First-principles data

When CdTe (F-43m) is measured, the band gap is 1.45 eV (298 K). At the DFT-r2SCAN level, cinnabar-type cadmium telluride shows a theoretical VBM–CBM gap of 0.6 eV.
Measurements on AlP (phase not stated) at ambient pressure find a band gap of 2.45 eV (approximate). At the PBE0 level, AlP (aluminum phosphide) (P6_3/mmc) (at 3 GPa) shows a theoretical VBM–CBM gap of 0.0 eV.
According to PET-MAD-S 1.6 (machine-learned potential), Cu2HgTiTe4 (I-42m) has an elastic stiffness c44 of 17.05 GPa, a νH of 0.387, a polycrystalline longitudinal elastic wave velocity vl of 3.291 km/s, a shear sound speed (polycrystalline) of 1.413 km/s and a Debye temperature from elastic constants of 154.7 K.
At the DFT-PBE level, Cu2GeO2 (C2/c) shows a Voigt–Reuss–Hill shear modulus of 25.57 GPa, an E_VRH of 66.83 GPa, a νH of 0.307, a polycrystalline longitudinal elastic wave velocity vl of 3.991 km/s and a shear sound speed (polycrystalline) of 2.107 km/s.
According to DFT-PBEsol, Co3GeSi2 (Cmmm) (+1% biaxial strain in the (010) plane) has a cell length a of 4.026 Å, a length of lattice vector b of 11.89 Å, a c-axis length of 2.788 Å, a ρ of 7.603 g cm⁻³, an average distance from each atom to its closest neighbor of 2.385 Å and a shortest Si nearest-neighbour distance of 2.358 Å.
According to DFT-PBEsol, CoNi3Ge2Si2 (Pm) (+0.5% uniaxial strain along [001]) has an average DOS within approximately ±0.2 eV of the Fermi level of 0.300 states/eV per atom, an E_strained − E_unstrained of 0.123 meV atom⁻¹ and a σ_uniaxial (tensile > 0) of 0.647 GPa.
According to DFT-PBE, Pb6SeTe5 (C2/m) (-1.2% biaxial strain in the (100) plane) has a mean atomic volume of 34 Å³/atom.
At the DFT-PBE level, the nickel cobalt silicide NiCo3Si8 (Cmmm) (-1.6% biaxial strain in the (010) plane) shows a cell length a of 7.463 Å, a length of lattice vector b of 10.97 Å, a c-axis length of 3.735 Å, a ρ of 4.999 g cm⁻³, an average distance from each atom to its closest neighbor of 2.306 Å and a shortest Co nearest-neighbour distance of 2.296 Å.
At the DFT-r2SCAN level, Ga2In3N4As (Imm2) shows an average DOS within approximately ±0.2 eV of the Fermi level of 0.122 states/eV per atom.
At the rev-vdW-DF2 level, Ge2Ga2Te5 (P-3m1) (-0.8% biaxial strain in the (0001) plane) shows a mean atomic volume of 27 Å³/atom.
According to DFT-PBE, BaSrZrPbO6 (Pmmm) has a theoretical VBM–CBM gap of 2.0 eV.
According to PET-OMat-S (machine-learned potential), the tantalum sulfide TaS4 (P4/mcc) has a compression modulus of 60 GPa.
According to DFT (LDA), ordered Ga0.4Al0.6P0.6As0.4 (Cm) (-4.5% biaxial strain in the (100) plane, other dimensions held) has an electron effective mass of 0.32 m0.
At the DFT-PBEsol level, the gallium aluminum arsenide GaAl2As3 (Imm2) (at 4.5 GPa) shows a mean atomic volume of 22 Å³/atom.
When Pd (Fm-3m) is measured, the volume is 14.75 Å³/atom (diffraction). At the MS2 level, Pd (Fm-3m) shows a mean atomic volume of 15 Å³/atom.
According to BLYP, the In-Sn compound In3Sn (Cm) (remark: without LO-TO splitting) has a highest phonon wavenumber at q = 0 (without LO–TO splitting) of 122 1/cm.
At the rigid-ion Morse (force field) level, the copper zinc tin oxide Cu2ZnSnO4 (P-3m1) (+2.25% biaxial strain in the (0001) plane) shows a mean atomic volume of 14 Å³/atom.
According to DFT-PBEsol, Be3Mg (P-6m2) (remark: without LO-TO splitting) has a highest phonon wavenumber at q = 0 (without LO–TO splitting) of 615 1/cm.
According to SevenNet-0 (machine-learned potential), TiSiO4 (titanium orthosilicate) (Cmmm) has a Voigt–Reuss–Hill shear modulus of 136.3 GPa and an E_VRH of 343.7 GPa.
According to DFT-PBEsol, the scandium cobalt oxide ScCoO3 (Pnma) (at 3 GPa) has a ρ of 5.615 g cm⁻³, an average distance from each atom to its closest neighbor of 1.928 Å and a shortest Co nearest-neighbor distance of 1.890 Å.
According to DFT-PBEsol, a sheet of NaSbSeTe (+2.4% uniaxial strain along a shortest lattice vector, other dimensions held) has an E_vac − E_CBM of 4.5 eV.
According to WC, CsY2CAs (P4mm) has a theoretical lowest direct bandgap of 0.357 eV.
In experiments on unstrained MgTi2O5 (Cmcm), the band gap is 3.6 eV (298 K). According to revPBE, pseudobrookite-type magnesium dititanate (+1.5% biaxial strain in the (001) plane) has a theoretical VBM–CBM gap of 2.7 eV.
According to GFN1-xTB (tight binding), CuPt-type In0.5Al0.5P (+1.5% uniaxial strain along [11-20]) has an E_strained − E_unstrained of 1.304 meV atom⁻¹ and a σ_uniaxial (tensile > 0) of 1.176 GPa.
In experiments on Ba2MgB6O12 (R-3), the volume is 11.57 Å³/atom (293 K, diffraction). At the SevenNet-0 (machine-learned potential) level, Ba2MgB6O12 (R-3) shows a mean atomic volume of 12 Å³/atom.
At the PBE+D3(BJ) level, the bismuth tantalum carbide BiTaC2 (P6_3mc) (remark: doubtful) shows a c-axis length of 14.17 Å.
At the DFT-PBEsol level, alpha-quartz silica (-3% biaxial strain in the (0001) plane) shows an E_strained − E_unstrained of 7.113 meV atom⁻¹ and a half-trace of the in-plane stress tensor (compression negative) of -2.651 GPa.
At the AM05 level, the titanium tungsten nitride Ti2WN3 (Immm) shows a theoretical VBM–CBM gap of 0.0 eV.
At the DFT-PBEsol level, KVOTe (Pmm2) shows a mean atomic volume of 25 Å³/atom.
At the DFT-PBEsol level, ordered Sc0.5Ga0.5BN2 (P-42m) (+1.6% uniaxial strain along [110]) shows an electron effective mass of 1.04 m0.
According to PET-OMAD-S (machine-learned potential), SnSiO4 (Cmmm) (+1% biaxial strain in the (001) plane) has a mean atomic volume of 10 Å³/atom.
According to DFT-PBEsol, VW2CN2 (Amm2) has a ΔHf of -0.6 eV per atom.